[M08-HX] Na2 Se3 Si1 (Cmc2_1), under biaxial strain of +0.5% in the (001) plane: theoretical lowest direct band-gap energy E_dir = 5.284 eV
[PET-OMAD-S (machine-learned potential)] Co7 V3 (C2/m), under biaxial strain of -0.5% in the (100) plane: average volume per atom = 11 Å³ per atom
[r²SCAN+D3(BJ)] Hf1 S1 Se3 Ti1 (Pm), +4.5% [010]/[100] shear strain (remark: doubtful: the gap is so narrow that the bands may be crossed or inverted): theoretical lowest direct band-gap energy E_dir = 0.301 eV
[DFT-PBEsol] Bi1 Sc5 Se4 (Immm): θD from elastic constants = 317.3 K
[DFT-PBEsol] MgAt2 (I-42d): orientationally averaged effective hole mass (harmonic average) = 0.574 m₀, G_VRH = 4.10 GPa, Hill-averaged Young's modulus = 10.49 GPa, c11 = 11.59 GPa, c12 = 3.81 GPa
[BEEF-vdW] SnSb4Se7 (P-3m1): incompressibility = 16 GPa
[SevenNet-0 (machine-learned potential)] C2 Fe1 Y1 (Amm2): incompressibility = 157 GPa
[DFT-PBEsol] Ag2Zn3Ga3 (R32): ΔHf = 0.0 eV/atom
[B1WC] O2 Se1 (Pmc2_1), at 4 GPa: theoretical lowest direct band-gap energy E_dir = 5.425 eV
[DFT-r2SCAN] Ir4 Ni1 Rh5 (P4/mmm), under uniaxial strain of -1.5% in the [001] direction, other dimensions fixed: mean density of states in a window of roughly ±0.2 eV centred on EF = 1.159 states/eV per atom, strain energy = 4.600 meV atom⁻¹, σ (uniaxial, tension positive) = -7.235 GPa
[M06-2X] Ga1 In1 S3 (P6_1), under biaxial strain of +2% in the (0001) plane: theoretical Eg = 5.7 eV; vs observed: unstrained Ga1 In1 S3 (P61): band gap 2.73 eV (imaging spectroscopic ellipsometry)
[MACE-MPA-0+D3(BJ) (machine-learned potential)] BeZn4Se4Te (R3m): G_VRH = 28.65 GPa, Hill-averaged Young's modulus = 75.02 GPa, c11 = 113.2 GPa, c12 = 46.34 GPa, c13 = 37.13 GPa, c33 = 122.8 GPa
[DFT-HSE06] Ga2 Mg2 O5 (P6_3/mmc): theoretical lowest direct band-gap energy E_dir = 4.181 eV, orientationally averaged effective hole mass (harmonic average) = 2.478 m₀, median ħω of optical transitions = 11.41 eV
[PBEsol+DMFT] Fe1 Ni4 Sn1 Zn2 (P4/mmm) (remark: not the ground state): theoretical Eg = 0.0 eV
[PET-OMAD-S (machine-learned potential)] F1 O2 Pd1 (C222_1), under biaxial strain of +3% in the (010) plane: strain energy = 8.384 meV atom⁻¹, average in-plane stress (tensile positive) = 3.357 GPa
[DFT-r2SCAN] Co2 Fe9 Ni1 (P4/mmm): average volume per atom = 12 Å³ per atom
[DFT-HSE06] Co2 Ta1 (Fd-3m), under biaxial strain of -1.5% in the (001) plane: theoretical Eg = 0.0 eV
[PET-OMat-S (machine-learned potential)] Co4 Pb1 Sc5 (P4/mmm): G_VRH = 39.55 GPa, Hill-averaged Young's modulus = 103.4 GPa, c11 = 169.3 GPa, c12 = 49.37 GPa, c13 = 56.41 GPa, c33 = 143.2 GPa
[DFT-PBEsol] In4 S3 Zn1 (P2/c): ΔHf = -0.3 eV/atom
[DFT-r2SCAN] V3B4 (Immm), +4.5% shear strain between [001] and [010]: average nearest-neighbor distance = 1.940 Å, shortest V nearest-neighbour distance = 2.176 Å, longest V–X distance (X = first-shell neighbor) = 2.395 Å
[PET-OMat-S (machine-learned potential)] Cu2HgSnTe4 (I-42m), +1.2% uniaxial strain along [001]: strain energy = 0.361 meV atom⁻¹, σ (uniaxial, tension positive) = 0.328 GPa
[PET-MAD-S 1.6 (machine-learned potential)] Ge1 Si3 Ti1 Zr1 (C2), under uniaxial strain of +3.6% in the [001] direction, other dimensions fixed: strain energy = 16.44 meV atom⁻¹, σ (uniaxial, tension positive) = 8.759 GPa
[r²SCAN+rVV10] Bi1 Hf2 K1 O6 (Amm2) (remark: doubtful): effective mass of electrons = 1.14 m₀
[optB88-vdW] In1 Ni1 Se8 Ti4 (F-43m), in the unit cell of InCr4NiSe8: magnetic moment per atom = 0.1 μB/atom
[LAK] Au2 Ni5 Sb1 (I4/mmm), in the unit cell of Ni5Mn2Sb: mean density of states in a window of roughly ±0.2 eV centred on EF = 0.727 states/eV per atom
[PET-OMat-S (machine-learned potential)] Ge1 In2 Sn5 Ti4 (Cm): G_VRH = 40.71 GPa, Hill-averaged Young's modulus = 104.8 GPa, Voigt-Reuss-Hill Poisson ratio ν_VRH = 0.287, vL (polycrystal) = 4.346 km/s, polycrystalline shear wave velocity = 2.373 km/s, θD from elastic constants = 286.5 K
[LDA+U] Ca1 Cr1 F6 (R-3): average volume per atom = 13 Å³ per atom; vs observed: volume 14.54 Å³/atom (diffraction)
[DFT-PBEsol] Pt1 Rh1 W6 (P4/mmm): ΔHf = 0.1 eV/atom
[DFT-r2SCAN] YSnGe (P63/mmc) (remark: doubtful): mean density of states in a window of roughly ±0.2 eV centred on EF = 0.484 states/eV per atom
[r²SCAN+rVV10] Nb3 S7 Te1 W1 (Pm), +2.4% biaxial strain in (001), no Poisson relaxation: mean density of states in a window of roughly ±0.4 eV centred on EF = 0.535 states/eV per atom, strain energy = 16.52 meV atom⁻¹, average in-plane stress (tensile positive) = 5.379 GPa
[BEEF-vdW] Ca1 N1 P1 Pb2 (P4/mmm): ΔHf = 0.0 eV/atom
[SevenNet-l3i5 (machine-learned potential)] Co2 Ga3 Ru1 Sc3 (P-62m): c44 = 25.05 GPa, Voigt-Reuss-Hill Poisson ratio ν_VRH = 0.419, vL (polycrystal) = 4.943 km/s, polycrystalline shear wave velocity = 1.846 km/s, θD from elastic constants = 248.9 K